{"formula": "bismuth antimonate", "sg": "Cmmm, #65", "xc": "r2SCAN meta-GGA", "Debye temperature ΘD from the average sound velocity [K]": 398.0}
{"formula": "Co4N", "sg": "Pm-3m", "case": "+1% uniaxial strain along [001]", "lab value": "Co4N (Pm-3m): ordered moment 1.48 μB (film, for Co, 300 K, XMCD)", "xc": "AM05+SOC", "density of states within about 0.2 eV of the Fermi energy [states/eV per atom]": 1.363, "max. atomic spin moment ms [Bohr magnetons]": 1.896, "maximum absolute m_orb over all atomic sites [Bohr magnetons]": 0.148}